formula	symmetry	system	method	energy of formation [eV]	measured
LiGaSe2	R3m	neutral Ga vacancy, 28-atom cell, from the pure elements	GGA-PBE	3.24	-
Pd	-	neutral vacancy (V_Pd), 27-atom supercell, referenced to the pure elements	GFN1-xTB (tight binding)	0.86	Pd (Fm-3m): vacancy formation energy = 1.85 eV (by positron annihilation)